monoclinic Mg3VO4 [P2/c] | optB88-vdW | largest local magnetic moment (spin contribution) 2.311 μB
trigonal SrRuTeO6 [P312], -2.4% uniaxial strain along [0001] | r2SCAN | largest local magnetic moment (spin contribution) 1.300 μB | E_strain 2.299 meV per atom | uniaxial stress σ (positive in tension) -2.162 GPa
rhombohedral LaFeO3, at 5 GPa | HSE06 | largest local magnetic moment (spin contribution) 4.168 μB; vs experiment: LaFeO3 (Pnma) at ambient pressure: ordered moment = 4.6 μB (for Fe)
cubic BaSrCrTaO6 [F-43m], at 2 GPa | r2SCAN (remark: not the ground state) | largest local magnetic moment (spin contribution) 2.511 μB
monoclinic MnSbO2I [P21/m] | r²SCAN0 (remark: not the ground state) | largest local magnetic moment (spin contribution) 4.570 μB
HgMn3STe3 [Amm2], on the lattice of HgZn3STe3 | HSE06 | largest local magnetic moment (spin contribution) 4.599 μB
wolframite-type NiWO4 | HISS (remark: not the ground state) | largest local magnetic moment (spin contribution) 1.782 μB; vs experiment: ordered moment = 2.25 μB (single crystal, for Ni, single-crystal neutron diffraction)
CsCl-type CoSi | rSCAN | largest local magnetic moment (spin contribution) 0.977 μB
monoclinic CsVS2 [C2/c], -3% uniaxial strain along [010] | MS-PBEl | largest local magnetic moment (spin contribution) 0.000 μB
ZrMn2O6 [P-31m], at 7.5 GPa | HSE06 (remark: not the ground state) | largest local magnetic moment (spin contribution) 2.679 μB
tetragonal Rb2NiBr5 [I4mm], on the lattice of Cs2NiBr5 | PBEsol | largest local magnetic moment (spin contribution) 0.648 μB
MnCr2Se4 [P-1] | PBEsol+SOC | largest local magnetic moment (spin contribution) 3.828 μB | magnitude of the largest atomic orbital magnetic moment 0.020 μB
monoclinic OsHCl6 [C2/m], at 2 GPa | HSE06+D3(BJ) | largest local magnetic moment (spin contribution) 2.000 μB
monoclinic Sr2MnPbTe4 [P2/m] | DD-RSH-CAM | largest local magnetic moment (spin contribution) 4.848 μB
MnS2 [R-3m], +3.6% biaxial strain in the (0001) plane | HSE06 | largest local magnetic moment (spin contribution) 3.547 μB; vs experiment: unstrained MnS2 (pyrite, Pa-3): ordered moment = 5 μB (for Mn)
Ni2SiO4 spinel, +0.8% biaxial strain in the (110) plane | TASK | largest local magnetic moment (spin contribution) 1.685 μB; vs experiment: Ni2SiO4 (Pnma): ordered moment = 2.08 μB (for Ni, the larger of two sites' moments, at 2 K, by neutron diffraction, on a powder)
rhombohedral NaGdSe2 [R-3m] | PBEsol0 | largest local magnetic moment (spin contribution) 7.029 μB
rhombohedral Na2InRhCl6 [R3] | r²SCAN+D3(BJ) | largest local magnetic moment (spin contribution) 1.674 μB
paramontroseite VO2 [Pnma], -1% biaxial strain in the (001) plane | HSE06 | largest local magnetic moment (spin contribution) 0.885 μB | E_strain 1.751 meV per atom | average in-plane stress (σxx + σyy)/2 (tensile > 0) -2.558 GPa
orthorhombic ordered KVBr2.5Cl0.5 [Amm2] | PBEsol (remark: not the ground state) | largest local magnetic moment (spin contribution) 2.514 μB
MoFe2AlN [P4/mmm] | HSE06 (remark: doubtful) | largest local magnetic moment (spin contribution) 2.501 μB
rhombohedral CaVO2 [R-3m] | HSE06 (remark: not the ground state) | largest local magnetic moment (spin contribution) 2.426 μB
cubic VPt [Pm-3m], on the lattice of VRu | r2SCAN | largest local magnetic moment (spin contribution) 1.959 μB
tetragonal LuFeNO [P4/mmm] | HSE06 | largest local magnetic moment (spin contribution) 3.558 μB
GdScO2 [R-3m], at 4 GPa | r2SCAN | largest local magnetic moment (spin contribution) 6.918 μB
Cd3HgMn2Te6 [P3m1] | SCAN+rVV10 (remark: not the ground state) | largest local magnetic moment (spin contribution) 4.428 μB
monoclinic Ca2VO3 [C2/m] | HSEsol | largest local magnetic moment (spin contribution) 2.342 μB
tetragonal FeTaO4 [I-4m2], -3.6% biaxial strain in the (001) plane, other dimensions held | HSE06 (remark: doubtful: the result may have an error that comes from the set-up or the analysis) | largest local magnetic moment (spin contribution) 4.057 μB; vs experiment: unstrained FeTaO4 (P42/mnm): ordered moment = 2.96 μB (for Fe, 77 K)
Mg3Mn3Se4Te2 [P3m1] | HSE06 (remark: not the ground state) | largest local magnetic moment (spin contribution) 4.602 μB
NaRuF6 [R-3], -0.5% biaxial strain in the (0001) plane | MS1 | largest local magnetic moment (spin contribution) 2.171 μB | E_strain 0.278 meV per atom | average in-plane stress (σxx + σyy)/2 (tensile > 0) -0.057 GPa
monoclinic CdMn4Se4Te [Cm] | PBEsol (remark: not the ground state) | largest local magnetic moment (spin contribution) 4.353 μB
monoclinic Ba2CuNiO4 [C2/m], -3% biaxial strain in the (001) plane | optB88-vdW | largest local magnetic moment (spin contribution) 0.445 μB